Simulation summary

When monoclinic Ga3SnCN3 [Pm, monoclinic] is calculated with r2SCAN+D3(BJ)-ATM, the volume is 12.5 Å³/atom.
When Au [Fm-3m] (-0.75% uniaxial strain along [111]) is calculated with optB86b-vdW (remark: doubtful: the k-mesh, or the interpolation on it, may be too coarse), the volume is 17.5 Å³/atom. Experiment gives unstrained Au (Fm-3m) a volume of 16.96 Å³/atom (diffraction).
When orthorhombic ordered In0.8Ga0.2P0.2As0.8 [Imm2, orthorhombic] is calculated with r2SCAN+rVV10, the volume is 26.4 Å³/atom.
When tetragonal Cd2AsCl [I-42d, tetragonal] is calculated with PBEsol+D3, the volume is 27.0 Å³/atom.
When orthorhombic ordered Ba0.25Sr0.5Ca0.25Te [Cmmm, orthorhombic] is calculated with PBEsol, the volume is 36.2 Å³/atom.
When trigonal CsGeSbI6 [P312, trigonal] is calculated with SevenNet-0 (machine-learned potential), the volume is 52.6 Å³/atom.
We ran PBEsol on triclinic ordered Ag2Sn0.25Ge0.75 [P1, triclinic] and found that its volume is 17.5 Å³/atom.
We ran MACE-MPA-0 (machine-learned potential) on tetragonal ordered Nb4CuAl0.5In0.5 [P422, tetragonal] and found that its volume is 17.5 Å³/atom.